Calculated properties

cubic NbMn₄Fe (F-43m, #216) by r2SCAN → cell volume per atom 13.3 Å³ per atom
orthorhombic CeZr₂F₁₁ (Ibam, #72) by r2SCAN+U → cell volume per atom 15.6 Å³ per atom
orthorhombic Ba₂PtSn₃ (Pmm2, #25) by r2SCAN → cell volume per atom 33.2 Å³ per atom
Ti3S (I-4) by r2SCAN → cell volume per atom 14.9 Å³ per atom
orthorhombic BaLaPd₂Sn₄ (Amm2, #38) by r2SCAN → cell volume per atom 26.7 Å³ per atom
triclinic C₁₀H₈FeN₄O₂ (P-1, #2) by r2SCAN+rVV10 → cell volume per atom 10.2 Å³ per atom
monoclinic Sc₂Co₂Si₂C (C2/m, #12) by r2SCAN → cell volume per atom 13.5 Å³ per atom
Ba2Au5Si2 (P4/mmm) by r2SCAN → cell volume per atom 26.5 Å³ per atom
monoclinic Pb₄(BO₃)₂(SO₄) (P2₁/c, #14) by r2SCAN → cell volume per atom 14.7 Å³ per atom; vs experiment: volume = 14.55 Å³/atom (294 K, diffraction)
monoclinic Sc₆As₃SeS₂ (C2/m, #12) by r2SCAN → cell volume per atom 19.6 Å³ per atom
orthorhombic Na₂PtBr₅ (Cmcm, #63) by r2SCAN+rVV10 → cell volume per atom 29.1 Å³ per atom
hexagonal Al(IO₃)₃ (P6₃, #173) by r2SCAN → cell volume per atom 14.2 Å³ per atom
tetragonal Ba₃SrCa₁₂ (P4/mmm, #123) by r2SCAN → cell volume per atom 48.0 Å³ per atom
CoRh2GeO6 (R3) by r2SCAN+U → cell volume per atom 10.2 Å³ per atom
orthorhombic Hf₅ZrCo₆ (Immm, #71) by r2SCAN → cell volume per atom 16.0 Å³ per atom
rhombohedral LaY₂Cu₂Ga₂ (R-3m, #166) by r2SCAN → cell volume per atom 22.7 Å³ per atom